Simulation summary

Compound  Symmetry  Functional  r2SCAN band gap with spin-orbit coupling [eV]  experiment
Ca2NI  P63/mmc  r2SCAN+SOC  2.63  -
Na2BaPbO4  I-42m, #121  r2SCAN+SOC  2.09  -
Na2CaF4  I41/amd, #141  r2SCAN+SOC  7.51  -
Cs3B6H12S4Br  P63mc, #186  r2SCAN+SOC  5.38  -
LuZn3N3  P63/mmc  r2SCAN+SOC  0.76  -
KHgScF6  P-31c, #163  r2SCAN+SOC  3.83  -
CsLaBeSe3  Cmcm, #63  r2SCAN+SOC  2.62  -
Rb3KZn2Sn2  Pm, #6  r2SCAN+SOC  0.60  -
Na2Rh2GeO6  C2/m, #12  r2SCAN+SOC  2.18  -
Sr2HCl2F  P-4m2, #115  r2SCAN+SOC  4.91  -
La2CrO6  C2/c, #15  r2SCAN+SOC  2.26  band gap = 2.39 eV (powder, diffuse reflectance absorption edge)
Ca5NbN5  Pbcm  r2SCAN+SOC  1.98  -